DFT results

Q: What does DFT-r2SCAN give for Cu2LaO7Sr2 (space group I4/mmm)?
A: The bulk modulus K is 146 GPa.

In the lab, Fe2O3 (α, R-3c) shows a formation enthalpy of -824.2 kJ/mol (298 K).
Q: What does r2SCAN+U give for Fe2O3 (space group Pbca)?
A: The heat of formation is -1.7 eV atom⁻¹.

Q: What does r2SCAN+rVV10 give for B2SO6 (space group R32)?
A: The average volume per atom is 11 Å^3/atom.

Q: What does DFT-HSE06 give for In7K7O16Sc2 (space group R3m)?
A: The theoretical SOC-corrected band gap is 2.82 eV.

Task: estimate the DFT-r2SCAN result for a neutral vacant oxygen site (Va(O)) in BaMn2O12Sr3Ti2 (space group P6_3/mmc) (oxygen-rich environment).
Answer: defect formation enthalpy ΔHf 3.0 eV

Task: estimate the DFT-r2SCAN result for B6V5(111) surface (space group Cmmm).
Answer: E_surf 3.3 J/m²

Experiment gives Fe3Si (Fm-3m) an ordered moment of 1.2 μB (for Fe) and a saturation magnetisation of 1.24 T.
Q: What does DFT-r2SCAN give for Fe3Si (space group Pm-3n)?
A: The site magnetic moment (max.) is 2.64 μB, the saturation magnetization is 1.91 T, the absolute DOS spin polarization at EF is 12 % and the min(E_non-FM) − EFM is 175 meV per magnetic atom.

Q: What does RPA, on RPBE's structures give for In3Pd(100) surface (space group Pnma) (sites: 1) (remark: relaxed again to a volume 9% larger than its try's)?
A: The H adsorption energy (RPA) is 0.32 eV.

Task: estimate the r2SCAN+rVV10 result for HfLi2Rb2Te4 (space group C222).
Answer: volumetric mass density 4.61 g/cc, signed distance to the hull of all other phases (positive above) 2 meV/atom and E_coh per atom 3.58 eV atom⁻¹

Q: What does DFT-HSE06 give for TaMoO4 (space group P-1)?
A: The magnetization M is 0.0 μ_B/atom.

Task: estimate the r2SCAN+U result for CuCrO2 (space group P63/mmc).
Answer: magnetization M 0.0 μ_B/atom

Q: What does DFT-HSE06 give for InO6TeTl (space group P4_2nm)?
A: The theoretical E_gap is 1.6 eV.

Task: estimate the DFT-r2SCAN result for B8Ga2In2Ti7 (space group P-6m2).
Answer: theoretical E_gap 0.0 eV

Q: What does DD-RSH-CAM with spin-orbit coupling give for LiNbO2 (space group P6_3/mmc)?
A: The theoretical E_gap is 2.5 eV.

Task: estimate the r2SCAN+rVV10 result for Bi3La4Te (space group Cmmm).
Answer: heat of formation -1.5 eV atom⁻¹

Q: What does DFT-PBEsol give for NO2TaTi2(010) surface (space group Amm2)?
A: The work function is 3.9 eV.

Q: What does r2SCAN+rVV10 give for MnS7Y4 (space group Cm)?
A: The heat of formation is -2.2 eV atom⁻¹.

Q: What does the study of doping limits (r2SCAN, against HSE06's band edges) give for In7AlP8 (space group F-43m)?
A: The p-type Fermi level limit above Ev is -0.21 eV and the n-type doping limit below the conduction band minimum is -0.67 eV.

Q: What does DFT-r2SCAN give for pyrochlore-type O7Sc2Si2?
A: The bulk modulus K is 267 GPa.

Q: What does DFT-r2SCAN give for AlCr2O5 (space group Cmcm)?
A: The heat of formation is -2.5 eV atom⁻¹.

Task: estimate the DFT-HSE06 result for LaCu2AlS4 (space group P3121).
Answer: theoretical E_gap 2.0 eV

Task: estimate the DFT-HSE06 result for Bi2O6S (space group C2/c).
Answer: theoretical E_gap 4.0 eV

Q: What does DFT-r2SCAN give for ZnGe2S2Br2 (space group Pm)?
A: The average volume per atom is 27 Å^3/atom.

Task: estimate the r2SCAN+U result for AgAu8Co7O16 (space group P-3m1).
Answer: heat of formation -0.7 eV atom⁻¹